DFT results

[PBE+D3(BJ)] Al3PSb2 [#44]: calculated band gap = 0.9 eV
[PBE+D3(BJ)] Sn2S2SeTe [P3m1]: calculated band gap = 0.0 eV
[HSE06] In3NPSb [#156]: calculated band gap = 0.0 eV
[HSE06@PBE] WSSe, sheet, two layers, parallel, S over W: calculated band gap = 1.6 eV
[HSE06@PBE] Cs4LiAgBi2 [#12], periodic 1/1 multilayer: calculated band gap = 1.1 eV
[GW (G0W0@PBE)] RbNaLi2Se4 [#187], periodic 1/1 multilayer: calculated band gap = 1.7 eV
[revTPSS] BP, freestanding sheet, bilayer, 0° twist, B at the hollow site: calculated band gap = 0.9 eV
[SCAN] LaScAg2O4 [#10], periodic 1/1 multilayer: calculated band gap = 2.8 eV
[HSE03] LiBiTiSnO6 [#146], periodic 1/1 multilayer: calculated band gap = 3.3 eV
[HSE06@PBE] LiAsSe2 [#8]: calculated band gap = 0.7 eV [expt.: LiAsSe2 (Cc): band gap = 1.11 eV (powder)]
[LDA] RuSi2 [#225]: calculated band gap = 0.0 eV
[HSE06@PBE] SiSSe, freestanding sheet, parallel bilayer, Se-on-Se stacking: calculated band gap = 1.2 eV
[PBEsol] TaSTe, freestanding sheet, parallel-stacked bilayer, S on top of Ta: calculated band gap = 0.0 eV
[HSE03] TiMoSe2S2 [#187], periodic 2/2 multilayer: calculated band gap = 0.0 eV
[PBE] C15 HfCo2: calculated band gap = 0.0 eV
[HSE03] GeBiSbS4, freestanding sheet, double layer, interlayer rotation 180°, S over a subsurface S site (remark: doubtful: the step to a band edge, which was taken from another method's bands, may not hold here): calculated band gap = 0.0 eV
[PBE+D3(BJ)] ZrSnS4 [P3m1]: calculated band gap = 0.9 eV
[LDA] In2AlGaN4 [#82], periodic 3/3 multilayer: calculated band gap = 1.0 eV
[HSE03] MoS2, freestanding sheet, 180°-twisted bilayer, S-on-S stacking: calculated band gap = 2.0 eV
[HSE06@PBE] ordered ZnS0.5Se0.5 [#26]: calculated band gap = 2.6 eV
[PW91] RuOs [#187], periodic 3/3 multilayer: calculated band gap = 0.0 eV
[PBEsol] TaNbPb2S4 [P-6m2], 1 + 1 superlattice: calculated band gap = 0.0 eV
[HSE06@PBE] InGaS2, sheet, two layers, turned 180°, S over In: calculated band gap = 2.2 eV
[PBEsol] Sn4S4SeTe3 [#8]: calculated band gap = 0.0 eV